DFT results

According to PBEsol with spin–orbit coupling, Ir2ZnAl [P4/mmm] has a Drude plasma frequency in the a direction of 6.4 eV and a plasma energy along the c axis of 5.8 eV.
At the r2SCAN meta-GGA level, AgZn2AlO4 [I-42m] shows a cell volume per atom of 12.1 Å³ per atom.
According to r2SCAN meta-GGA, CaSi2B2O8 [P-1] (T/K = 300) has a frequency below which phonons contribute 50% of κL of 118 cm^-1 and a frequency below which phonons contribute 90% of κL of 434 cm^-1.
According to r2SCAN meta-GGA, Mg2GaSbO6 [R3] has a largest linear electro-optic coefficient of 1.39 pm/V, a max. electro-optic FOM (n³r) of 9.74 pm/V and a maximum electro-optic figure of merit n³r/ε (ε along the field) of 0.74 pm/V.
At the r2SCAN+rVV10 level, Sr3Te2S [P-3m1] (T/K = 300) shows a median phonon MFP for thermal transport of 23 nm, a median group velocity vg of the heat carriers of 1.8 km/s and a τ_median of heat-conducting phonons of 12 ps.
According to HSE06 hybrid DFT, NbSbF10 [P-1] has an electronic dielectric constant of 2.11, a refractive index (RI) of 1.45, an optical anisotropy Δn of 0.017, a reflectivity below the band gap of 0.034 and an electronic part of the polarisability (αel) of 11.0 Å³ per formula unit.
According to r2SCAN with spin–orbit coupling, Ca2BiF [P21/c] (remark: The undoped crystal's own electrons and holes change the coefficient by 10 μV/K or more up to 10¹⁸ per cm³ at 900 K, and the second set's often at heavier doping and lower temperature too. Those values hang on the gap, and on giving electrons and holes the same relaxation time. r2SCAN usually makes a gap too narrow) has an electrical conductivity per relaxation time σ/τ of the undoped material at 600 K of 0.00015 ×10¹⁸ per Ω m s and an electrical conductivity per relaxation time σ/τ of the undoped material at 900 K of 0.0094 ×10¹⁸ per Ω m s.
At the r2SCAN meta-GGA level, PbCu2O2 [C2/c] shows a cell volume per atom of 15.0 Å³ per atom. As measured, it has a volume of 15.08 Å³/atom (diffraction).
According to r2SCAN meta-GGA, SrV2O6 [C222] has a na of 1.954, an index of refraction for b-polarized light of 1.910 and a refractive index for light polarized along the c axis of 1.868.
At the r2SCAN meta-GGA level, SrAg2SnS4 [I222] shows an electron Fröhlich coupling constant of 1.30, a stabilisation energy of the electron polaron of 29 meV, an electron polaron effective mass of 0.38 mₑ, a Fröhlich electron-phonon coupling parameter for holes of 1.58, a polaron binding energy Ep (holes) of 36 meV and a hole effective mass including the polaron correction of 0.60 mₑ.
At the r2SCAN meta-GGA level, In 3d in Zn2InPN4 [Pmn21] (reference: indium, in space group 139) shows a core-level-to-VBM binding energy difference of 443.72 eV, a chemical shift of the core level of -0.18 eV, a ΔBE (initial-state contribution) of -1.42 eV and a core-hole screening contribution to the binding energy shift of 1.24 eV.
According to r2SCAN meta-GGA, La2CuTiS5 [Cmc21] has an rms displacement u_rms of Ti along [100] at T = 298 K of 0.089 Å, a root mean square displacement (RMSD) of Ti along the crystallographic b axis at 298 K of 0.082 Å, an rms thermal displacement of Ti atoms parallel to c at 298 K of 0.085 Å, an rms displacement u_rms of S along [100] at T = 298 K of 0.083 Å, a root mean square displacement (RMSD) of S along the crystallographic b axis at 298 K of 0.084 Å and an rms thermal displacement of S atoms parallel to c at 298 K of 0.089 Å.